First-principles data

- triclinic ordered K0.25Rb0.75IBr0.5Cl0.5 (space group #1): HSE06 hybrid DFT isotropic aggregate V_S 1.026 km s⁻¹, elastic-constant Debye temperature T_D 96.76 K
- tetragonal SrZrAu2 (space group #123), lattice fixed to that of SrZrPd2: GGA-PBEsol (remark: doubtful) average Fermi velocity 3.305 10⁵ m/s
- cubic ordered CdTe0.75Se0.25 (space group #215): r2SCAN meta-GGA max. Γ phonon freq. (computed cell) 162.5 cm^-1, mixing energy relative to CdTe and CdSe in the F-43m structure 10.70 meV atom⁻¹
- Ag2TlBSe4 (space group I-4): PET-OMAD-S (machine-learned potential) formation energy from the elements -0.11 eV/atom
- tetragonal Pt2AgZn (space group #123), at 6 GPa: PET-OMat-S (machine-learned potential) (remark: without LO-TO splitting) highest Γ-point phonon frequency 222 cm^-1
- chalcopyrite AgInSe2: r2SCAN meta-GGA (remark: without LO-TO splitting) highest Γ-point phonon frequency 207 cm^-1 [experiment: highest zone-centre phonon = 219 cm⁻¹ (single crystal, polarised far-infrared reflectivity at room temperature)]
- hexagonal BaPdO3 (space group #186): GGA-PBEsol formation energy from the elements -1.60 eV/atom
- cubic Mn2RhIn (space group #216): HSE06 hybrid DFT (remark: not the ground state) electronic DOS in a window of about ±0.2 eV centered on the Fermi energy 0.307 states/eV per atom, spin polarization around the Fermi energy 9.25 %, G_Hill 36.70 GPa, Hill Young's modulus E_H 99.65 GPa, elastic stiffness coefficient c11 126.3 GPa, elastic stiffness coefficient c12 111.7 GPa
- orthorhombic RbSc2F7 (space group #65): GGA-PBEsol (remark: without LO-TO splitting) highest Γ-point phonon frequency 519 cm^-1
- Mg6AlSn (space group Amm2): GGA-PBEsol electrical resistivity at 300 K 11.4 μΩ-cm
- orthorhombic Ti5Ir (space group #65): r2SCAN meta-GGA ρ 7.378 g/cm³, average nearest-neighbor distance 2.688 Å, unit-cell edge length a 4.495 Å, b-axis length 13.97 Å, lattice parameter c 3.093 Å, Ir-site bond length averaged over the 8 nearest neighbours 2.681 Å
- β-ZnMoO4, -1.5% (100) biaxial strain: r2SCAN meta-GGA energy difference ΔE with respect to the unstrained lattice 3.789 meV atom⁻¹, average of the two in-plane principal stresses (tension taken as positive) -3.781 GPa
- cubic Ag7Al (space group #225): r²SCAN+D3(BJ)-ATM electronic DOS in a window of about ±0.2 eV centered on the Fermi energy 0.210 states/eV per atom
- Ca4SeTe3 (space group Cmmm), +3% uniaxial strain along [010], other dimensions held: HSE12s theoretical smallest valence-to-conduction band gap at the same k-point 2.433 eV
- rock-salt SnSe (space group Fm-3m): GGA-PBEsol ρ 6.250 g/cm³, average nearest-neighbor distance 2.972 Å, unit-cell edge length a 5.945 Å, Se-site bond length averaged over the 6 nearest neighbours 2.972 Å [experiment: a = 6.02 Å (cF8); SnSe (Pnma): density = 6.18 g/cm³ (theoretical (fully dense) density)]
- SnCd4Se5 (space group I-4), +1% biaxial strain in the (001) plane: r2SCAN meta-GGA ε(0) 12.1